First-principles data

At the WC level, In$_{2}$AsSb [P3m1] shows a minimum optical phonon frequency ω$_{min}$ at the Γ point (imaginary modes negative) of 31.81 cm^-1.
At the PBEsol level, BSb [P6$_{3}$mc] shows a D$_{calc}$ of 6.160 g/cm³, an average nearest-neighbour interatomic distance of 2.260 angstrom, a unit-cell edge length a of 3.684 angstrom, a length of lattice vector c of 6.081 angstrom and a mean bond length between the Sb site and its 4 nearest neighbours of 2.264 angstrom.
At the GW (G0W0@PBE) level, Zn$_{2}$SnSiO$_{6}$ [R3] shows a calculated E$_{gap}$ of 4.3 eV.
According to PBE+D3(BJ), Cd$_{2}$SnZnO$_{4}$ [Amm2] (remark: without LO-TO splitting) has a highest-frequency Γ mode without LO–TO splitting of 447 cm^-1.
According to HSE06, Ba$_{2}$ZrTiO$_{6}$ [Fm$\bar{3}$m] (+1.6% biaxial strain in the (110) plane, other dimensions held) has a calculated E$_{gap}$ of 3.8 eV. Experimentally, unstrained Ba2ZrTiO6 (alloy, Pm-3m) has a band gap of 3.3 eV (diffuse reflectance).
According to PBE, NbWSe$_{3}$Te [P3m1] (remark: doubtful: it includes the strain energy of another functional's geometry) has an E$_{form}$ of -0.5 eV/atom.
At the PBE level, SiC [P6$_{3}$/mmc] shows an electronic density of states near the Fermi level (within about 0.2 eV) of 0.115 states/eV per atom.
According to PET-OMat-S (machine-learned potential), CoNi$_{2}$Si$_{6}$ [P$\bar{3}$m1] (-4.5% biaxial strain in the (0001) plane) has a strain energy per atom of 43.47 meV per atom and an avg. in-plane stress (+ = tension) of -12.96 GPa.
At the PBE level, MgZnSn$_{2}$O$_{6}$ [Pm] (+1% uniaxial strain along [010]) shows a calculated E$_{gap}$ of 0.5 eV.
At the GFN1-xTB (tight binding) level, Ge$_{3}$Sn [C2/m] shows an average volume per atom of 26 Å3/atom.
At the PET-OMat-S (machine-learned potential) level, a sheet of Sb2SeTe2 (+2.25% biaxial strain in its plane) shows a minimum optical phonon frequency ω$_{min}$ at the Γ point (imaginary modes negative) of 45.61 cm^-1.
According to PBE, Li$_{2}$SrTa$_{2}$Te$_{7}$ [I4/mmm] has a D$_{calc}$ of 6.451 g/cm³, an average nearest-neighbour interatomic distance of 2.848 angstrom, a unit-cell edge length a of 5.669 angstrom, a length of lattice vector c of 21.73 angstrom and a Te-site bond distance averaged over the first neighbor shell of 2.819 angstrom.